Compound & Space group & experimental value & Functional & Remark & Phonon-limited electron MFP at 300 K [nm] & Electron-phonon resistivity ρ_e-ph at T = 300 K [uOhm cm] \\
\hline
Fe2CoNi8 & C2/m & - & phonons alone in PBEsol, with the spins held in order, at 300 K & - & 70.2 & 2.23 \\
FePd & P4/nmm & FePd (P4/mmm): resistivity = 18 μΩ cm (film, 31 nm, in the basal plane, 270 K, four-probe dc) & phonons alone in PBEsol, with the spins held in order, at 300 K & relaxed again to a c axis 9% longer than its try's & 54.3 & 3.26 \\
Gd2Fe3Ni7 & C2/m & - & phonons alone in PBEsol, with the spins held in order, at 300 K & - & 12.7 & 19.40 \\
Co2Pt & Pnma & - & phonons alone in PBEsol, with the spins held in order, at 300 K & - & 35.9 & 5.15 \\
Fe4CoGe2 & R-3m & - & phonons alone in PBEsol, with the spins held in order, at 300 K & - & 6.5 & 19.89 \\